DFT results

At the PBEsol level, Ba₃NbO₇Rh [I4mm] (+2.4% biaxial strain in the (100) plane, other dimensions held) (remark: doubtful) shows a near-Fermi-level density of states (DOS, window half-width ≈ 0.4 eV) of 0.236 states/eV per atom.

According to PET-OMat-S (machine-learned potential), ordered Zn₂Sn₀.₅Si₀.₅O₄ [F4̄3m] (+3.6% shear strain between [110] and [001]) has a strain energy of 2.967 meV/atom and a shear stress τ of 2.368 GPa.

Measurements on HfSe2 (CdI2-type layered hexagonal, P-3m1) find a band gap of 1.22 eV (single crystal, 300 K, optical absorption). According to HSE06, HfSe₂ [Pca2₁] has a theoretical E_gap of 1.5 eV.

According to PBEsol, ordered Sn₀.₂₅Ge₀.₂₅Si₀.₅O₂ [Immm] (at 3 GPa) has a unit-cell parameter a of 5.737 angstrom, a cell parameter along the b axis of 6.126 angstrom, a c-axis lattice parameter of 6.280 angstrom, a calculated density of 5.650 g/cm3, a mean nearest-neighbour distance of 1.819 angstrom and a minimum first-shell distance around O of 1.775 angstrom.

In the lab, Ag3LiO2 (Ibam) shows a = 5.974, b = 9.945, c = 5.694 Å (diffraction, on the paper's own axes). In the lab, unstrained Ag3LiO2 (Ibam) shows a density of 7.04 g/cm³. According to PBEsol, Ag₃LiO₂ [Ibam] (+1.5% biaxial strain in the (001) plane) has a unit-cell parameter a of 6.009 angstrom, a cell parameter along the b axis of 9.948 angstrom, a c-axis lattice parameter of 5.582 angstrom, a calculated density of 7.217 g/cm3, a mean nearest-neighbour distance of 2.068 angstrom and a minimum first-shell distance around Ag of 2.108 angstrom.

At the LDA level, ISbSn₂ [P6̄m2] (remark: doubtful: it includes the strain energy of another functional's geometry) shows a formation energy of -0.3 eV/atom.

According to LDA, RbGaCuAs2 [P-4m2] (at 8 GPa) has a relative change in volume ΔV/V_0 of -13.44 %.

According to LDA+SOC, ordered PtSi₀.₂₅Ge₀.₇₅ [Pm] (+1% biaxial strain in the (100) plane) has a near-Fermi-level density of states (DOS, window half-width ≈ 0.2 eV) of 0.281 states/eV per atom.

At the GFN1-xTB (tight binding) level, CuAu-ordered GaP₀.₅As₀.₅ [P4̄m2] (+1% uniaxial strain along [001], other dimensions held) shows a strain energy of 0.675 meV/atom and a uniaxial stress (+ tensile, − compressive) of 0.926 GPa.

At the r2SCAN level, Ga3AlPBi3 [Cm] shows a near-Fermi-level density of states (DOS, window half-width ≈ 0.2 eV) of 0.059 states/eV per atom.

According to PBEsol, PbRuO3 [I4/mcm] has a near-Fermi-level density of states (DOS, window half-width ≈ 0.2 eV) of 0.617 states/eV per atom, an electron spin polarization in an energy window around E_F of -35.40 % and a largest on-site spin moment of 0.704 Bohr magnetons.

Experimentally, Mo (Im-3m) at ambient pressure has a volume of 15.59 Å³/atom (diffraction). According to TPSS, Mo [Im-3m] (at 20 GPa) has a cell volume per atom of 15 A^3/atom.

According to PBEsol, BaO₆Ti₃ [P4/mmm] has a magnetic moment of 0.2 μB per atom.

According to PET-OMat-S (machine-learned potential), C₂Ge₂Si₃Ta [Pm] (-0.8% uniaxial strain along [100]) has a cell volume per atom of 15 A^3/atom.

At the PET-OMat-S (machine-learned potential) level, Bi₂Y [Cmcm] shows a formation energy of -0.5 eV/atom.

At the LDA level, Se₂TaTe₂W [P6̄m2] shows a near-Fermi-level density of states (DOS, window half-width ≈ 0.2 eV) of 0.548 states/eV per atom.

When Li2GeO3 (Cmc21) is measured, the volume is 10.66 Å³/atom (diffraction). According to MACE-MPA-0 (machine-learned potential), Li2GeO3 [Cmc21] has a cell volume per atom of 11 A^3/atom.

At the PBEsol level, CrTiCAs [R3m] shows a calculated density of 6.448 g/cm3, a mean nearest-neighbour distance of 2.153 angstrom, a unit-cell parameter a of 3.038 angstrom, a c-axis lattice parameter of 18.05 angstrom and an avg. NN distance at the As site (6 neighbors) of 2.645 angstrom.

At the PBEsol level, Ti2HfVSi8 [C222] shows a cell volume per atom of 14 A^3/atom.

At the PBEsol level, CHfN₄Ti₄ [R3m] (-0.75% biaxial strain in the (0001) plane) shows a unit-cell parameter a of 3.015 angstrom, a c-axis lattice parameter of 37.24 angstrom, a calculated density of 7.443 g/cm3, a mean nearest-neighbour distance of 2.127 angstrom, a minimum first-shell distance around Hf of 2.185 angstrom and a longest Hf bond length in the first coordination shell of 2.192 angstrom.

According to PBEsol, ordered Cd₀.₅Zn₀.₅Te [P3m1] (+1.5% uniaxial strain along [11-20], other dimensions held) has a strain energy of 1.286 meV/atom and a uniaxial stress (+ tensile, − compressive) of 0.994 GPa.

According to B3PW91, ordered AlAs₀.₅Sb₀.₅ [P3m1] (-3% biaxial strain in the (0001) plane, other dimensions held) has a theoretical E_gap of 1.6 eV.

At the PBE level, a two-dimensional crystal of ClGe₄H₄N (remark: doubtful) shows an ionization energy of 4.4 eV.

At the revPBE level, BrCoPRb [Cc] shows a cell volume per atom of 32 A^3/atom.